{"formula": "Fe11Si6Y2", "sg": "R-3m", "xc": "DFT-r2SCAN", "maximum atomic magnetic moment μ_max [μ_B]": 2.84, "spontaneous magnetization [T]": 0.00, "modulus of the electron spin polarization P(EF) [%]": 0.0, "energetic preference for ferromagnetism over the lowest-lying alternative ordering [meV per magnetic atom]": -29.8}
{"formula": "CsNaO3Ru", "sg": "Cmcm", "xc": "DFT-r2SCAN", "maximum atomic magnetic moment μ_max [μ_B]": 0.92, "spontaneous magnetization [T]": 0.00, "energetic preference for ferromagnetism over the lowest-lying alternative ordering [meV per magnetic atom]": -22}
{"formula": "Cl5Mn4N", "sg": "R3", "xc": "r²SCAN+U+rVV10", "maximum atomic magnetic moment μ_max [μ_B]": 3.99, "spontaneous magnetization [T]": 0.00, "energetic preference for ferromagnetism over the lowest-lying alternative ordering [meV per magnetic atom]": -79.2}
{"formula": "FeI4Li2", "sg": "P-42m", "xc": "DFT-r2SCAN", "maximum atomic magnetic moment μ_max [μ_B]": 3.48, "spontaneous magnetization [T]": 0.00, "energetic preference for ferromagnetism over the lowest-lying alternative ordering [meV per magnetic atom]": -2}
{"formula": "Ba5Mn2Sn2Te3", "sg": "I4/mmm", "xc": "DFT-r2SCAN", "maximum atomic magnetic moment μ_max [μ_B]": 4.35, "spontaneous magnetization [T]": 0.00, "modulus of the electron spin polarization P(EF) [%]": 0.0, "energetic preference for ferromagnetism over the lowest-lying alternative ordering [meV per magnetic atom]": -121}
{"formula": "Fe2O3", "sg": "C2/c", "xc": "DFT-PBE", "maximum atomic magnetic moment μ_max [μ_B]": 3.11, "spontaneous magnetization [T]": 0.00, "energetic preference for ferromagnetism over the lowest-lying alternative ordering [meV per magnetic atom]": -670, "observed": "Fe2O3 (maghemite): saturation magnetisation 0.54 T; Fe2O3 (α, corundum, R-3c): ordered moment 5 μB (for Fe, approximate, neutron diffraction)"}
{"formula": "K2CrMoO2F4", "sg": "C2/m", "xc": "DFT-PBE", "maximum atomic magnetic moment μ_max [μ_B]": 2.82, "spontaneous magnetization [T]": 0.00, "energetic preference for ferromagnetism over the lowest-lying alternative ordering [meV per magnetic atom]": -28}
{"formula": "FeGeK2Te4", "sg": "I-42m", "xc": "DFT-r2SCAN", "maximum atomic magnetic moment μ_max [μ_B]": 3.46, "spontaneous magnetization [T]": 0.18, "energetic preference for ferromagnetism over the lowest-lying alternative ordering [meV per magnetic atom]": 16}
{"formula": "Cl4CoFe", "sg": "Imma", "xc": "r²SCAN+rVV10", "remark": "the magnetic order is undecided", "maximum atomic magnetic moment μ_max [μ_B]": 3.57}
{"formula": "Cs2CrH5", "sg": "P4/mmm", "xc": "DFT-r2SCAN", "maximum atomic magnetic moment μ_max [μ_B]": 2.23, "spontaneous magnetization [T]": 0.00, "energetic preference for ferromagnetism over the lowest-lying alternative ordering [meV per magnetic atom]": -45}
{"formula": "MnSbZn", "sg": "R3m", "xc": "DFT-r2SCAN", "maximum atomic magnetic moment μ_max [μ_B]": 3.87, "spontaneous magnetization [T]": 0.00, "modulus of the electron spin polarization P(EF) [%]": 0.0, "energetic preference for ferromagnetism over the lowest-lying alternative ordering [meV per magnetic atom]": -89}
{"formula": "gamma-HMnO2", "sg": "P21/c", "xc": "r²SCAN+U+rVV10", "maximum atomic magnetic moment μ_max [μ_B]": 3.33, "spontaneous magnetization [T]": 0.00, "energetic preference for ferromagnetism over the lowest-lying alternative ordering [meV per magnetic atom]": -38}
{"formula": "F7LiMn2", "sg": "C2/c", "xc": "r²SCAN+U", "remark": "the magnetic order is undecided", "maximum atomic magnetic moment μ_max [μ_B]": 3.29, "spontaneous magnetization [T]": 0.83, "energetic preference for ferromagnetism over the lowest-lying alternative ordering [meV per magnetic atom]": 0.0}
{"formula": "Nb2Ni5O10", "sg": "Cmmm", "xc": "r²SCAN+U", "maximum atomic magnetic moment μ_max [μ_B]": 1.68, "spontaneous magnetization [T]": 0.00, "energetic preference for ferromagnetism over the lowest-lying alternative ordering [meV per magnetic atom]": -76}
{"formula": "CuNiO2", "sg": "C2/c", "xc": "DFT-r2SCAN", "maximum atomic magnetic moment μ_max [μ_B]": 1.54, "spontaneous magnetization [T]": 0.00}
{"formula": "AgTiF6", "sg": "P21/c", "xc": "r²SCAN+U", "maximum atomic magnetic moment μ_max [μ_B]": 0.47, "spontaneous magnetization [T]": 0.00, "energetic preference for ferromagnetism over the lowest-lying alternative ordering [meV per magnetic atom]": -64}
{"formula": "MnO", "sg": "I-4m2", "xc": "DFT-r2SCAN", "maximum atomic magnetic moment μ_max [μ_B]": 3.86, "spontaneous magnetization [T]": 0.00, "energetic preference for ferromagnetism over the lowest-lying alternative ordering [meV per magnetic atom]": -276.8, "observed": "MnO (rock-salt, Fm-3m): ordered moment 4.7 μB (for Mn)"}
{"formula": "GaIn2NiO6", "sg": "Amm2", "xc": "r²SCAN+U", "maximum atomic magnetic moment μ_max [μ_B]": 1.16, "spontaneous magnetization [T]": 0.00, "energetic preference for ferromagnetism over the lowest-lying alternative ordering [meV per magnetic atom]": -80.9}
{"formula": "CoMnRhSb", "sg": "F-43m", "xc": "DFT-r2SCAN", "maximum atomic magnetic moment μ_max [μ_B]": 3.88, "spontaneous magnetization [T]": 1.19, "modulus of the electron spin polarization P(EF) [%]": 100, "energetic preference for ferromagnetism over the lowest-lying alternative ordering [meV per magnetic atom]": 129, "observed": "CoMnRhSb (alloy, F-43m): saturation moment per atom 1.375 μB (5 K, SQUID magnetometry)"}
{"formula": "rutile CrO2", "sg": "P42/mnm", "xc": "r²SCAN+U", "maximum atomic magnetic moment μ_max [μ_B]": 1.91, "spontaneous magnetization [T]": 0.82, "modulus of the electron spin polarization P(EF) [%]": 100, "energetic preference for ferromagnetism over the lowest-lying alternative ordering [meV per magnetic atom]": 75, "observed": "saturation magnetisation 0.647 T (298 K)"}
{"formula": "Co3HPt", "sg": "Pm-3m", "xc": "DFT-PBEsol", "maximum atomic magnetic moment μ_max [μ_B]": 1.43, "spontaneous magnetization [T]": 1.17, "modulus of the electron spin polarization P(EF) [%]": 55, "energetic preference for ferromagnetism over the lowest-lying alternative ordering [meV per magnetic atom]": 100}
{"formula": "FeMnO6Y2", "sg": "P21/c", "xc": "r²SCAN+U", "maximum atomic magnetic moment μ_max [μ_B]": 3.89, "spontaneous magnetization [T]": 0.00, "energetic preference for ferromagnetism over the lowest-lying alternative ordering [meV per magnetic atom]": -80}
{"formula": "GdYH4", "sg": "P4/mmm", "xc": "DFT-r2SCAN", "maximum atomic magnetic moment μ_max [μ_B]": 6.90, "spontaneous magnetization [T]": 0.00, "modulus of the electron spin polarization P(EF) [%]": 0.0, "energetic preference for ferromagnetism over the lowest-lying alternative ordering [meV per magnetic atom]": -4}
{"formula": "Mn2O4Pb", "sg": "P21/m", "xc": "r²SCAN+U+rVV10", "maximum atomic magnetic moment μ_max [μ_B]": 3.31, "spontaneous magnetization [T]": 0.00, "energetic preference for ferromagnetism over the lowest-lying alternative ordering [meV per magnetic atom]": -46}